Calculated properties

We ran GW (G0W0@PBE) on rock-salt NaBr (Fm-3m) (-1% uniaxial strain along [110]) and found that its computed minimum vertical band gap is 6.749 eV. Experiment gives unstrained NaBr (Fm-3m) a band gap of 7.1 eV.

We ran r²SCAN on yttrium trialuminide (R-3m) and found that its DOS within ~0.4 eV of E_F is 0.296 states/eV per atom, its arithmetic mean of the Voigt and Reuss shear moduli is 70.50 GPa, its VRH Young's modulus is 164.7 GPa, its C11 is 177.1 GPa, its C12 is 35.32 GPa and its C13 is 34.84 GPa.

When cobalt monosilicide (Pnma) (+1.2% biaxial strain in the (001) plane) is calculated with HSE, the frequency of the lowest Γ-point optical mode (negative values denote imaginary frequencies) is -103.3 cm⁻¹.

We ran GGA-PBEsol on zirconium digermanide (Fddd) and found that its V/N is 17.6 Å3/atom. Experiment gives ZrGe2 (Cmcm) a volume of 17.78 Å³/atom (diffraction).

We ran rMS-RPBEl on InGa2BAs4 (Pm) (remark: doubtful: it includes the strain energy of another functional's geometry) and found that its formation energy per atom is -0.06 eV/atom.

We ran SevenNet-l3i5 (machine-learned potential) on Lu4NbV3Si4 (I-42m) and found that its V/N is 18.8 Å3/atom.

When CsZnP (P6_3/mmc) is calculated with LAK, the hole conductivity effective mass (directional harmonic mean) is 0.254 m0.

We ran LDA on TaZnAg (P4/nmm) and found that its DOS within ~0.2 eV of E_F is 0.584 states/eV per atom.

When CsRbLi2Hg2Se4 (Cmm2) is calculated with HSE, the computed minimum vertical band gap is 2.981 eV.

When LaIr2Al2 (I4/mmm) (on the lattice of LaIr2Ga2) is calculated with WC, the DOS within ~0.2 eV of E_F is 0.508 states/eV per atom.

When HfZrS2Se2 (C2/m) (on the lattice of HfVS2Se2) is calculated with rVV10, the frequency of the lowest Γ-point optical mode (negative values denote imaginary frequencies) is 63.30 cm⁻¹.

We ran HISS on ZnScSe2 (R-3m) and found that its computed band-gap energy is 0.00 eV.

We ran LDA on phosphorus(III) chloride (P6_3) (at 1 GPa) and found that its frequency of the lowest Γ-point optical mode (negative values denote imaginary frequencies) is 70.93 cm⁻¹.

We ran GGA-PBEsol on MgZn2CdS2Se2 (Pm) and found that its frequency of the lowest Γ-point optical mode (negative values denote imaginary frequencies) is 48.91 cm⁻¹, its mean high-frequency relative permittivity is 6.159 and its zero-frequency electronic refractive index (directional average) is 2.482.

When wurtzite BP (P63mc) (-0.8% uniaxial strain along [11-20]) is calculated with LDA, the V/N is 11.3 Å3/atom. As measured, unstrained BP (F-43m) has a volume of 11.68 Å³/atom (diffraction).

We ran GGA-PBEsol on CsSnH2Br (Cm) and found that its V/N is 28.1 Å3/atom.

When TiNbSnC (P-3m1) is calculated with PET-OMat-S (machine-learned potential), the bulk modulus B is 142 GPa.

We ran HSE on CaYCuZn (F-43m) and found that its DOS within ~0.2 eV of E_F is 0.543 states/eV per atom, its Fermi-surface average of v_F is 5.714 10⁵ m/s, its arithmetic mean of the Voigt and Reuss shear moduli is 27.12 GPa, its VRH Young's modulus is 68.71 GPa, its C11 is 78.30 GPa and its C12 is 34.46 GPa.

We ran GGA-PBEsol on CaZnP (C2/m) (+1% uniaxial strain along [010]) and found that its V/N is 20.6 Å3/atom.

When Y3Sc2Al2N7 (I4/mmm) is calculated with HSE, the crystal density is 4.958 g/cm³, the average nearest-neighbor distance is 2.132 Å, the lattice parameter along the a axis is 3.286 Å, the c lattice constant is 31.56 Å and the mean distance d_avg of the 6 nearest atoms from the Al site is 2.252 Å.

When Cd2AsP3 (C2) is calculated with PET-MAD-S 1.6 (machine-learned potential), the V/N is 23.3 Å3/atom.

When Ti3Ru (Immm) is calculated with vdW-DF2, the V/N is 16.6 Å3/atom.

When TiSi2C3 (I-4m2) (+1.5% uniaxial strain along [001], other dimensions held) is calculated with r²SCAN, the ΔE vs. the undeformed cell is 2.634 meV atom⁻¹ and the σ_uniaxial (tensile > 0) is 5.125 GPa.

We ran MACE-MPA-0 (machine-learned potential) on NiPdIn4 (P4/mmm) and found that its ω_max(Γ) of the simulation cell is 163.0 cm⁻¹ and its ΔE_mix vs. Fm-3m PdIn2 and Fm-3m NiIn2 is 1.575 meV atom⁻¹.

We ran PET-OMat-S+D3(BJ) (machine-learned potential) on Li3SbSe2S2 (Fmm2) and found that its formation energy per atom is -0.86 eV/atom.

When Ge5S2Se3 (R-3m) is calculated with LDA, the V/N is 20.0 Å3/atom.

We ran HSE on BaSrZr2O6 (Imm2) and found that its crystal density is 5.852 g/cm³, its average nearest-neighbor distance is 2.198 Å, its lattice parameter along the a axis is 5.875 Å, its lattice parameter b is 8.266 Å, its c lattice constant is 5.883 Å and its mean distance d_avg of the 6 nearest atoms from the Zr site is 2.096 Å.

We ran r²SCAN on Ag6N2O6SeS (R3) and found that its electron effective mass is 0.55 m0.

When CuInPd (P2_1/m) is calculated with HSEsol, the DOS within ~0.2 eV of E_F is 0.203 states/eV per atom.

We ran HSE on LiAuAt2 (P3m1) and found that its lattice parameter along the a axis is 4.735 Å, its c lattice constant is 7.574 Å, its crystal density is 7.046 g/cm³, its average nearest-neighbor distance is 2.867 Å and its mean interatomic distance between gold and its 4 nearest neighbouring atoms is 2.893 Å.

We ran r²SCAN on Hf3AuAl3Si2 (P-62m) and found that its basal-plane resistivity due to electron-phonon scattering at 300 K is 121.3 micro-ohm cm, its ρ_c (phonon-limited, 300 K) is 136.0 micro-ohm cm, its λ_e-ph is 0.902 and its average distance an electron travels between collisions at 300 K is 3.316 nm.

We ran SevenNet-0 (machine-learned potential) on Hf2TiRu3Fe3Ge3 (Imm2) and found that its frequency of the lowest Γ-point optical mode (negative values denote imaginary frequencies) is 41.65 cm⁻¹.